Simulation summary

ScIn₂N₃ [Cmc2₁], at the lattice parameters of ScGa₂N₃ | HSE06 | theoretical direct gap Eg,dir: 2.601 eV
HfZrS₂Se₂ [Cm], under uniaxial strain of +1% in the [010] direction | MN12-SX | theoretical direct gap Eg,dir: 1.585 eV
Pb₃MgSnTe₅ [R3m] | r2SCAN | theoretical direct gap Eg,dir: 0.874 eV
Y₂CN₂O₂ [P3̄m1], at the lattice parameters of Lu₂CN₂O₂ | HSE06 | theoretical direct gap Eg,dir: 5.384 eV
stibnite (antimony trisulfide), (001)-plane biaxial strain: +4.5% | LDA | theoretical direct gap Eg,dir: 0.825 eV [expt.: unstrained Sb2S3 (Pnma): smallest direct gap = 1.72 eV (single crystal, direct, optical absorption)]
Li₂SiSe₃ [Imm2] | B3LYP | theoretical direct gap Eg,dir: 2.214 eV | VRH shear modulus G: 15.21 GPa | polycrystalline Young's modulus (Hill): 39.18 GPa | Poisson's ratio from the Hill-averaged bulk and shear moduli: 0.288 | longitudinal sound velocity vl (polycrystalline): 3.948 km/s | vt (polycrystal): 2.154 km/s
SnGe3S8 [P-4], on the lattice of SnGe3Se8 | LDA | theoretical direct gap Eg,dir: 2.096 eV
Mg₂Cd₂STe₃ [Cm], under 1.5 GPa | HSEsol | theoretical direct gap Eg,dir: 2.135 eV
AlB₄N₅ [I4̄] | DD-RSH-CAM | theoretical direct gap Eg,dir: 6.917 eV
InAl₂BP₄ [R3m], under 8 GPa | sX-LDA | theoretical direct gap Eg,dir: 0.444 eV
SrAg₂SiSSe₃ [P1] | HSE06 | theoretical direct gap Eg,dir: 1.750 eV | harmonic mean of the directional hole effective masses: 0.354 m0
SrCdO₂ [P4/mmm], at the lattice parameters of SrCaO₂ | HSE06 | theoretical direct gap Eg,dir: 1.669 eV
Be₄SO₃ [Amm2], (001)-plane biaxial strain: -1% | r²SCAN+D3(BJ) | theoretical direct gap Eg,dir: 3.505 eV
Rb₂Na₂HgAs₂ [R3̄m], at the lattice parameters of K₂Na₂HgAs₂ | evGW@r²SCAN | theoretical direct gap Eg,dir: 2.073 eV
CdZn₄Se₄Te [R3m], under 1.5 GPa | HSE06 | theoretical direct gap Eg,dir: 0.703 eV
CdZn₂SeTe₂ [P2], +2.4% strain along the [010] axis, no transverse cell relaxation | LDA (remark: doubtful: the gap is so narrow that the bands may be crossed or inverted) | theoretical direct gap Eg,dir: 0.296 eV
Ga2AlPAs2 [P3m1], +1.5% biaxial strain in the (0001) plane, other dimensions held | OFR2 | theoretical direct gap Eg,dir: 1.134 eV
PtS₂ (platinum disulfide) [R3̄m], (0001)-plane biaxial strain: -2.4% | GW (G₀W₀@PBE) | theoretical direct gap Eg,dir: 1.542 eV
3R β-CuCNS [R3m] | evGW0@r²SCAN | theoretical direct gap Eg,dir: 3.594 eV [expt.: CuCNS (rhombohedral beta-CuCNS, R3m): smallest direct gap = 3.84 eV (film, UV-vis absorption)]
NaLi2AgI4 [I-42m], -1.5% uniaxial strain along [110] | TPSSh | theoretical direct gap Eg,dir: 4.113 eV
Ba4SnSiS8 [Pm] | HISS | theoretical direct gap Eg,dir: 3.968 eV
In3Ga2P5 [R3m] | HSE06 | theoretical direct gap Eg,dir: 1.384 eV | harmonic mean of the directional hole effective masses: 0.209 m0
SrHfO₃ (strontium hafnate) [C2/m] | HISS | theoretical direct gap Eg,dir: 6.110 eV [expt.: SrHfO3 (Pnma): band gap = 6.1 eV (film, spectroscopic ellipsometry)]
MgCd₄S₅ [R3m], (112̄0)-plane biaxial strain: -3.6% | r2SCAN | theoretical direct gap Eg,dir: 1.750 eV